First-principles data

HSE03 gives CsPbH [P2₁/m, #11] a calculated minimum vertical band gap of 0.650 eV. HSE06 hybrid DFT predicts that β-SrGeP₂O₈ (-2.4% biaxial strain in the (001) plane) has a calculated minimum vertical band gap of 6.873 eV and a median optical transition energy of 14.79 eV. r2SCAN meta-GGA predicts that K₅AuO₂Se [P4/mmm, #123] has a calculated minimum vertical band gap of 1.772 eV. HSE06+D3(BJ) predicts that Sc2Si4O11 [P-1] has a calculated minimum vertical band gap of 5.997 eV. PBEsol+U predicts that zinc orthotitanate [I4/mmm, #139] has a calculated minimum vertical band gap of 0.847 eV. In the lab, Zn2TiO4 (cubic inverse spinel, Fd-3m) shows an optical gap of 3.56 eV (direct Tauc plot, phase assigned within multiphase powder, diffuse reflectance Tauc plot). r²SCAN+rVV10 predicts that stannite CuMn₂InSe₄ has a calculated minimum vertical band gap of 1.157 eV. HSE12 gives CdZn3O4 [P-4m2] a calculated minimum vertical band gap of 2.301 eV. In experiments on CdZn3O4 (alloy, P63mc), the band gap is 2.46 eV (film, near-band-edge luminescence). HSE06 hybrid DFT gives HgMgSeTe [P4̄m2, #115] a calculated minimum vertical band gap of 1.273 eV. DD-PBE0 predicts that PbCd₂S₃ [P3m1, #156] has a calculated minimum vertical band gap of 2.477 eV. HSE06 hybrid DFT predicts that elpasolite Cs₂KInF₆ has a calculated minimum vertical band gap of 7.998 eV. PBE0@PBE gives PbSb2O6 [P-31m] (-4.5% biaxial strain in the (0001) plane, other dimensions held) a calculated minimum vertical band gap of 4.687 eV. HSE06 hybrid DFT predicts that RbKSe5 [Cm] has a calculated minimum vertical band gap of 1.615 eV and a hole eff. mass (directional harmonic avg.) of 0.451 m0. HSE06+D3(BJ) predicts that C2Cl3N [P21/c] (at 1.5 GPa) has a calculated minimum vertical band gap of 5.769 eV. evGW0@r²SCAN gives LaYAl₂O₆ [P4/mmm, #123] a calculated minimum vertical band gap of 5.481 eV. HSE06 hybrid DFT predicts that Cu₄Cd₂SnSiS₂Se₆ [Cm, #8] (+3% uniaxial strain along [001], other dimensions held) has a calculated minimum vertical band gap of 1.120 eV, an elastic strain energy of 6.152 meV atom⁻¹ and a uniaxial stress (tension positive) of 2.949 GPa. MS-B86bl gives ScAgSe₂ [P4̄2₁m, #113] (on the lattice of TmAgSe2) a calculated minimum vertical band gap of 0.865 eV. DD-RSH-CAM gives GaSeS [P-1] a calculated minimum vertical band gap of 2.064 eV. HSE06 hybrid DFT predicts that AuAgCl6 [P312] has a calculated minimum vertical band gap of 1.363 eV. r²SCAN+D3(BJ) predicts that ZrTiSnS6 [R3] (-1% biaxial strain in the (0001) plane) has a calculated minimum vertical band gap of 1.163 eV. PBEsol+D3(BJ) gives CsPbInCl₆ [P312, #149] a calculated minimum vertical band gap of 3.582 eV. HSE06 hybrid DFT predicts that TlInCdGeSe₄ [I222, #23] has a calculated minimum vertical band gap of 0.788 eV. TPSS predicts that BaSrW₂O₈ [I4̄, #82] has a calculated minimum vertical band gap of 4.477 eV. HSE06 hybrid DFT gives Sr4PBiO [I4mm] a calculated minimum vertical band gap of 1.741 eV. HSE06 hybrid DFT gives ordered Mg₀.₂₅Zn₀.₇₅Te [P4̄m2, #115] a calculated minimum vertical band gap of 2.445 eV and a hole eff. mass (directional harmonic avg.) of 0.284 m0. As measured, Mg0.25Zn0.75Te (alloy, F-43m) has a band gap of 2.4 eV (UV-vis-NIR transmittance). HSE06+D3(BJ) gives C₆H₆Br₂N₂O [P1̄, #2] a calculated minimum vertical band gap of 3.966 eV. BEEF-vdW predicts that Sc2H2FBr3 [P3m1] (+2.25% shear strain between [11-20] and [0001]) has a calculated minimum vertical band gap of 2.998 eV. mBJ+SOC gives lead(II) oxide [Fm3̄m, #225] (remark: doubtful: the gap is so narrow that the bands may be crossed or inverted) a calculated minimum vertical band gap of 0.100 eV. When PbO (P4/nmm) is measured, the smallest direct gap is 2.84 eV (300 K, optical absorption). r2SCAN meta-GGA gives CuAuInAlTe₄ [I4̄, #82] a calculated minimum vertical band gap of 0.307 eV. r²SCANh gives AgAuCl4 [C2/m] (+4.5% uniaxial strain along [001]) a calculated minimum vertical band gap of 1.868 eV. HSE12s gives Ag₂HgSiSe₃Te [Cm, #8] (-1.5% biaxial strain in the (010) plane) a calculated minimum vertical band gap of 1.017 eV. HSE06 hybrid DFT predicts that CsSrSb [P6₃/mmc, #194] has a calculated minimum vertical band gap of 1.443 eV and a hole eff. mass (directional harmonic avg.) of 0.173 m0. HSE06 hybrid DFT gives Sr₆TeS₄Se [C2/m, #12] (at 2 GPa) a calculated minimum vertical band gap of 3.261 eV and a hole eff. mass (directional harmonic avg.) of 0.496 m0.